Calculated properties

When monoclinic Mg1 Pb2 Se4 Sn1 [P2/m, monoclinic] (+2.25% uniaxial strain along [010]) is calculated with DFT (LDA), the volume per atom is 26.0 Å^3/atom.

When tetragonal Ag2 Cl1 I1 [P4/mmm, tetragonal] is calculated with r²SCAN+D3(BJ), the volume per atom is 24.7 Å^3/atom.

We ran HSEsol on hexagonal C1 Lu2 Zn1 [P63/mmc, hexagonal] and found that its calculated energy gap is 0.00 eV.

We ran vdW-DF-cx on rhombohedral B1 Br2 Mg1 O3 Tl1 Zn1 [R3, rhombohedral] and found that its directional harmonic mean hole mass ⟨1/mh*⟩⁻¹ is 2.458 mₑ.

When cubic Cd3 O4 Zn1 [P-43m, cubic] is calculated with DFT (r2SCAN) (remark: without LO-TO splitting), the top zone-centre optical mode is 507 cm-1.

We ran DFT (r2SCAN) on Li3MoO3F3 [R3] and found that its formation energy from the elements is -2.71 eV per atom.

We ran DFT-PBEsol on AlBN2 [P-4m2] (remark: without LO-TO splitting) and found that its top zone-centre optical mode is 1063 cm-1.

When monoclinic As1 Bi3 Ge2 Zn2 [C2, monoclinic] is calculated with DFT-PBEsol, the compression modulus is 48 GPa.

When triclinic Cu1 O6 V2 [P-1, triclinic] (+1% uniaxial strain along [001], other dimensions held) is calculated with MACE-MPA-0+D3(BJ) (machine-learned potential), the wavenumber of the lowest-lying optical phonon at the Brillouin zone centre (negative if imaginary) is 101.3 cm-1.

When AgTlTe [Pnma] is calculated with PET-OMAD-S (machine-learned potential), the Hill-averaged shear modulus GH is 10.04 GPa, the modulus of elasticity (Hill average) is 27.93 GPa, the Poisson's ratio (Hill) is 0.391, the polycrystalline longitudinal sound velocity is 2.492 km/s, the vt (polycrystal) is 1.053 km/s and the Debye temperature from elastic constants is 118.3 K.

When monoclinic Cr1 Ge4 V3 Zr4 [C2/m, monoclinic] is calculated with DFT-PBEsol (remark: without LO-TO splitting), the top zone-centre optical mode is 311 cm-1.

When tetragonal Ag1 Au1 In4 [P4/mmm, tetragonal] is calculated with DFT-PBEsol, the formation energy from the elements is -0.14 eV per atom.

We ran DFT (r2SCAN) on tetragonal Au2 Rh1 Sc1 [P4/mmm, tetragonal] (-1.5% uniaxial strain along [110]) and found that its near-Fermi-level density of states (DOS, window half-width ≈ 0.2 eV) is 0.131 states/eV per atom, its elastic strain energy is 1.217 meV/atom and its uniaxial stress (tension positive) is -1.973 GPa.

When BaInGe [P3m1] is calculated with DFT-PBEsol, the basal-plane ρe-ph at 300 K is 80.07 micro-ohm cm, the phonon-limited resistivity along the c axis at 300 K is 111.9 micro-ohm cm, the λe-ph is 0.841 and the electronic mean free path ℓ at 300 K is 2.927 nm.

Experimentally, Ni2CuSn (Fm-3m) has a volume of 13.05 Å³/atom (diffraction). When Ni2CuSn [I4/mmm] is calculated with hybrid DFT (HSE06) (remark: doubtful: it relaxed to a cell whose proportions differ from the given one's by over 8%), the volume per atom is 13.0 Å^3/atom.

When cubic Cu1 Ni7 [Fm-3m, cubic] (on the lattice of Pd7Cu) is calculated with PBEsol+SOC (remark: doubtful), the near-Fermi-level density of states (DOS, window half-width ≈ 0.2 eV) is 2.104 states/eV per atom.

We ran DFT (r2SCAN) on orthorhombic Cu1 Rh1 Zr4 [Cmmm, orthorhombic] (remark: without LO-TO splitting) and found that its top zone-centre optical mode is 228 cm-1.

We ran PET-OMat-S (machine-learned potential) on hexagonal Fe1 Ga2 Si1 [P63/mmc, hexagonal] (-3.6% biaxial strain in the (0001) plane, other dimensions held) and found that its elastic strain energy is 44.43 meV/atom and its mean in-plane stress σ∥ (positive = tensile) is -15.88 GPa.

When monoclinic Be2 Mg1 S1 Se3 Zn1 [Cm, monoclinic] is calculated with DFT-PBEsol, the total (electronic + ionic) dielectric constant is 8.6.

We ran DFT (r2SCAN) on monoclinic Cl6 Hg1 Pd1 Tl2 [C2/m, monoclinic] (+4.5% shear strain between [001] and [010]) and found that its mean nearest-neighbour distance is 2.487 angstrom, its distance from mercury to the closest atom in its first coordination shell is 2.319 angstrom and its maximum distance from Hg to its first-shell neighbors is 2.319 angstrom.

We ran DFT (r2SCAN) on monoclinic Hf2 Ir6 Pt3 Zr1 [C2/m, monoclinic] (+1.5% biaxial strain in the (001) plane) and found that its wavenumber of the lowest-lying optical phonon at the Brillouin zone centre (negative if imaginary) is 85.51 cm-1.

We ran DFT (r2SCAN) on trigonal C2 Cs1 Pd1 Rb1 [P3m1, trigonal] (remark: doubtful) and found that its directional harmonic mean hole mass ⟨1/mh*⟩⁻¹ is 0.611 mₑ.

When cubic Ir7 Rh1 [Fm-3m, cubic] is calculated with hybrid DFT (HSE06), the compression modulus is 386 GPa.

When tetragonal Ir2 Mg1 Sc3 [P4/mmm, tetragonal] is calculated with SCAN, the near-Fermi-level density of states (DOS, window half-width ≈ 0.2 eV) is 0.378 states/eV per atom.

We ran DFT-PBEsol on hexagonal Li2 P1 Sb1 Sr2 [P-6m2, hexagonal] and found that its compression modulus is 41 GPa.

We ran DFT-PBEsol on ZrZnIn2 [P4/mmm] (at 1.5 GPa) (remark: without LO-TO splitting) and found that its top zone-centre optical mode is 216 cm-1.

When Sc2IrAg [Fm-3m] is calculated with DFT (r2SCAN), the density is 8.981 g/cc, the mean nearest-neighbour distance is 2.861 angstrom, the lattice parameter a is 6.607 angstrom and the ⟨d⟩ from the Ag site to its 8 NNs is 2.861 angstrom.

When tetragonal Ba1 Pt2 Sn2 [I4/mmm, tetragonal] is calculated with hybrid DFT (HSE06), the calculated energy gap is 0.00 eV.

When tetragonal In1 Nd1 O1 Se2 [P4/nmm, tetragonal] is calculated with hybrid DFT (HSE06), the net spin moment is 0.60 μ_B/atom.

We ran PET-OMat-S+D3(BJ) (machine-learned potential) on tetragonal Ag1 B2 Cu1 S4 [I-4, tetragonal] (+2.4% biaxial strain in the (100) plane, other dimensions held) (remark: without LO-TO splitting) and found that its top zone-centre optical mode is 626 cm-1.

We ran GAM on monoclinic Br1 F3 Pd1 Rb1 Tl1 [Pm, monoclinic] (remark: doubtful) and found that its directional harmonic mean hole mass ⟨1/mh*⟩⁻¹ is 2.530 mₑ.

We ran BEEF-vdW on trigonal S5 Te3 V3 Zr1 [P3m1, trigonal] and found that its calculated energy gap is 0.00 eV.